Calculated properties

[HSE06] Ac2MgGeO6 (space group C2/m): total magnetic moment per atom = 0.0 Bohr magnetons per atom
[evGW0] RbAuO2 (space group Cmcm): calculated band gap Eg = 4.5 eV
[r²SCAN+U] lithium aluminate (space group I-42d): E_form = -3.0 eV per atom [expt.: LiAlO2 (P41212): formation enthalpy = -1190 kJ/mol (298 K, Kubaschewski's thermochemical tables)]
[r2SCAN] AgCu2O4 (space group C2/m): shear modulus = 27 GPa, Young's modulus of elasticity = 76 GPa
[r²SCAN+rVV10] TlAg2AlS4 (space group I-4), neutral Ag vacancy, Ag-rich: defect formation enthalpy ΔHf = 1.1 eV
[r2SCAN] Os3As2S4 (space group P21/c): B0 = 182 GPa
[r²SCAN+rVV10] La2Ru (space group I4/mmm): B0 = 43 GPa
[r2SCAN] Co3SeS4 (space group R3m): density ρ = 4.78 g cm⁻³, decomposition energy ΔEd (compound minus competing phases) = 82 meV/atom, E_coh per atom = 3.96 eV per atom, N(EF) = 0.49 per eV per atom
[r²SCAN+rVV10] Ga2TeSe (space group P63mc): total magnetic moment per atom = 0.0 Bohr magnetons per atom
[r²SCAN+rVV10] Na2CuAs (space group Cmcm): density ρ = 3.76 g cm⁻³, decomposition energy ΔEd (compound minus competing phases) = -28 meV/atom, E_coh per atom = 2.81 eV per atom
[r²SCAN+rVV10] OsGa2 (space group Fddd), (311) surface plane: surface formation energy = 2.1 J/m²
[r2SCAN] SrMg2N2 (space group P-3m1), (01-11) surface plane (remark: on (01−11), with the saddle 0.02 eV below the gas): H2 dissociation barrier starting from the gas-phase molecule at the r2SCAN level = 0 eV
[r2SCAN] Ru15Os16IrSi32 (space group Im-3m): volume per atom = 13 Å³ per atom
[r2SCAN] LaPd2Ga2 (space group I4/mmm): volume per atom = 20 Å³ per atom
[r2SCAN] Sc2BeB2C (space group P-6m2): total magnetic moment per atom = 0.0 Bohr magnetons per atom
[HSE06] Cu2GaAlTe4 (space group Pmn21): calculated direct band gap = 1.25 eV, calculated energy gap including spin-orbit interaction = 1.05 eV [expt.: Cu2GaAlTe4 (alloy, I-42d): band gap = 1.42 eV (nanostructure), band gap = 1.45 eV (nanostructure)]
[a fit to the RPA's screening (on r²SCAN's bands)] MgZn2O3 (space group Cmc21): screening wave vector = 1.38 Å⁻¹
[r²SCAN+rVV10] Ag3SF (space group P-1): B0 = 75 GPa
[r²SCAN+rVV10] MoB6O12 (space group R-3), (0001) surface plane: ionization potential (semilocal DFT) = 7.94 eV, electron affinity (semilocal DFT) = 5.09 eV
[r2SCAN] CeTe2O6 (space group Pbcn): density ρ = 5.98 g cm⁻³, decomposition energy ΔEd (compound minus competing phases) = 68 meV/atom, E_coh per atom = 4.72 eV per atom
[r²SCAN+rVV10] gallium(III) sulfide (space group P-3m1): B0 = 42 GPa [expt.: Ga2S3 (Cc): bulk modulus = 49 GPa (powder, high-pressure X-ray diffraction data of Lai et al.)]
[HSE06] ZrSn3O8 (space group P-421m): calculated band gap Eg = 3.1 eV
[r2SCAN] AgCuCdSiSe4 (space group I-4): E_form = -0.5 eV per atom
[PBEsol] LiZr2TaC2O2 (space group R-3m): volume per atom = 11 Å³ per atom